Computed values

Compound & Symmetry & Case & measured & Theory & Remark & Result \\
\hline
CaTiCl6 & R-3 & - & - & r2SCAN & - & bulk modulus B 21 GPa \\
Li$_4$S$_4$Sn & I$\bar{4}$2m & - & - & WC & without LO-TO splitting & highest phonon wavenumber at q = 0 (without LO–TO splitting) 391 cm^-1 \\
C$_{14}$H$_{14}$N$_4$O$_4$ & P$\bar{1}$ & - & - & MS1 & - & calculated bandgap energy 2.22 eV \\
Ag$_5$Mn & Cmmm & - & - & HISS & - & calculated bandgap energy 0.00 eV \\
AgMoNi$_2$ & P4/mmm & - & - & HSE06 & - & calculated bandgap energy 0.00 eV \\
C$_{22}$H$_{12}$Se$_4$ & P$\bar{1}$ & on the lattice of C22H12S4 & - & rVV10 & - & harmonic mean of the directional hole effective masses 1.738 mₑ \\
spinel Ga$_2$O$_4$Zn & - & +1.5% biaxial strain in the (001) plane, other dimensions held & - & r2SCAN & - & average electron effective mass 0.25 mₑ \\
Au$_4$Bi$_4$Cu & I$\bar{4}$2m & - & - & MACE-MPA-0 (machine-learned potential) & - & bulk modulus B 68 GPa \\
Pd$_3$Se$_4$ & C2/m & -0.5% uniaxial strain along [100] & - & r2SCAN & - & longest Pd–neighbour distance in the first coordination sphere 2.938 angstrom \\
K$_2$O$_6$RuSc & Fm$\bar{3}$m & - & - & LDA & - & bulk modulus B 162 GPa \\
Co$_3$Ti$_5$ & P4/mmm & - & - & LDA & doubtful: the result may owe much to the strain of another method's geometry & total magnetic moment per atom 0.04 μB/atom \\
CSe$_2$ & Pa$\bar{3}$ & at 0.5 GPa & - & HSE06+D3 & - & cell volume per atom 31.1 A^3/atom \\
ScNbMnFe & P42/mmc & +1.5% biaxial strain in the (001) plane & - & AM05 & - & calculated bandgap energy 0.00 eV \\
CaInI3 & P21/m & - & - & vdW-DF3-opt1 & - & harmonic mean of the directional hole effective masses 0.602 mₑ; energy per atom referenced to the R3m structure -75.89 meV per atom \\
chalcopyrite AgAlTe$_2$ & - & - & - & mBJ & - & average electron effective mass 0.18 mₑ \\
Mo$_3$Ru$_4$Ti & I4/mmm & - & - & HSE06 & - & bulk modulus B 281 GPa \\
epsilon-Fe & - & +1.2% shear strain between [11-20] and [1-100] & - & r2SCAN & - & DOS within ~0.2 eV of E$_F$ 1.142 states/eV per atom; average v$_F$ 3.752 10⁵ m/s; strain energy E$_s$ 0.920 meV per atom; shearing stress (τ) 2.461 GPa \\
MnTe & I4/m & - & MnTe (P63/mmc): volume 26.62 Å³/atom (diffraction) & SevenNet-l3i5 (machine-learned potential) & - & cell volume per atom 27.6 A^3/atom \\
Re$_2$S$_4$Se$_2$Ti & P3m1 & at 1 GPa & - & r2SCAN+D3(BJ) & - & cell volume per atom 19.5 A^3/atom \\
Mg4LaAl3 & P4/mmm & -3% biaxial strain in the (100) plane, other dimensions held & - & TM & - & DOS within ~0.2 eV of E$_F$ 0.350 states/eV per atom; average in-plane stress (σ$_{xx}$ + σ$_{yy}$)/2 (tensile > 0) -4.226 GPa \\
Cu$_3$Nb & Pm$\bar{3}$m & on the lattice of NbRu3 & - & MGGAC & - & calculated bandgap energy 0.00 eV \\
Ba5Ga5Sn & P-6m2 & +1.2% biaxial strain in the (0001) plane & - & PET-OMAD-S (machine-learned potential) & - & strain energy E$_s$ 1.462 meV per atom; average in-plane stress (σ$_{xx}$ + σ$_{yy}$)/2 (tensile > 0) 0.617 GPa \\
alpha-Al$_4$C$_4$Si & - & +2% uniaxial strain along [0001], other dimensions held & unstrained Al4C4Si (hexagonal wurtzite-type Al4C4Si, P63mc): smallest direct gap 3.2 eV (phase modulated spectroscopic ellipsometry) & HSE06 & - & calculated minimum vertical band gap 2.699 eV; strain energy E$_s$ 5.384 meV per atom; applied uniaxial stress (σ > 0 for tension) 7.572 GPa \\
AsSbU & P4/nmm & - & volume 24.32 Å³/atom (diffraction) & r2SCAN & doubtful & cell volume per atom 25.0 A^3/atom \\